Calculations on BaSbAsO6 [P312] with PBEsol (remark: without LO-TO splitting) yield a top zone-centre optical mode of 673 cm-1.
With TM, we obtain for B3As2Sb [Imm2] (-1.5% uniaxial strain along [010]) a volume of 14.7 Å3/atom.
With PBEsol, we obtain for Mo2Si [P-62m] a volume of 14.3 Å3/atom.
Calculations on ZrTe2 [R-3m] (-2.4% uniaxial strain parallel to [11-20]) with r²SCAN+D3(BJ) (remark: without LO-TO splitting) yield a top zone-centre optical mode of 219 cm-1.
Calculations on L12 CrPd3 [Pm-3m] (uniaxial ε_[001] = -1.5%, ε⊥ = 0) with r²SCAN yield a density of states within about 0.4 eV of the Fermi energy of 1.090 states/eV per atom, a highest phonon frequency at q = 0 for the cell used in the calculation of 250.3 cm-1, a highest spin moment of any atom of 3.540 Bohr magnetons, a total energy per atom referenced to zero strain of 2.220 meV atom⁻¹ and a σ_uniaxial (tensile > 0) of -3.351 GPa.
Calculations on RbPtO6I [P312] (ε_biax = -0.8% in the (11-20) plane) with MGGAC yield a theoretical minimum vertical band gap of 3.034 eV.
With MS2, we obtain for Ga2AlAsSe3 [Cm] a harmonic mean of the directional hole effective masses of 0.748 m_e.
With OFR2, we obtain for VSnS2Se2 [P-3m1] (ε_biax = -1% in the (0001) plane) a density of states within about 0.2 eV of the Fermi energy of 0.299 states/eV per atom, a spin polarization around the Fermi energy of 84.22 % and a highest spin moment of any atom of 1.294 Bohr magnetons.
With r²SCAN, we obtain for TaGe [I4_1/amd] an E_f of 0.05 eV/atom.
Calculations on Sr2Nb2S7 [Cmc2_1] with HSE06 yield a theoretical electronic band gap of 0.93 eV.
With PBEsol, we obtain for SnSi3Ge2N8 [Pm] a mean electronic dielectric constant ε∞ of 4.986 and an orientationally averaged refractive index in the long-wavelength limit of 2.233.
With PBEsol, we obtain for RbLiGa2S4 [I-4] (+3% equibiaxial strain in (100), other strain components zero) (remark: without LO-TO splitting) a top zone-centre optical mode of 349 cm-1.
With HSE06, we obtain for Sc2SnN [Immm] a volume of 20.0 Å3/atom.
Calculations on SrPt5 [P6/mmm] (-2.4% biaxial strain in the (10-10) plane) with r²SCAN yield a volume of 18.3 Å3/atom. Experimentally, unstrained SrPt5 (P6/mmm) has a volume of 18.35 Å³/atom (diffraction).
With PBEsol, we obtain for LaInSi [P6_3/mmc] a volume of 24.4 Å3/atom.
With PET-MAD-S 1.6 (machine-learned potential), we obtain for Cu2HgSiSeS3 [Cm] a Hill shear modulus of 26.71 GPa, an aggregate Young's modulus Y (VRH) of 71.11 GPa, a highest phonon frequency at q = 0 for the cell used in the calculation of 474.2 cm-1, an excess enthalpy over a mechanical mixture of I-42m Cu2HgSiS4 and I-42m Cu2HgSiSe4 of 3.736 meV atom⁻¹, a VRH Poisson's ratio of 0.331 and a longitudinal wave velocity of the polycrystalline aggregate of 4.380 km s⁻¹.